| compound | space group | system | lab value | functional | remark | DOS within ~0.4 eV of EF [states/eV per atom] | largest local magnetic moment (spin contribution) [μ_B] |
|---|---|---|---|---|---|---|---|
| FeO | I-4m2 | at 4.5 GPa | FeO (Fm-3m): ordered moment = 4.03 μB (for Fe, for the composition Fe₀.₉₉O, at 8 K, by neutron diffraction, on a powder) | LDA | doubtful | 1.015 | 1.892 |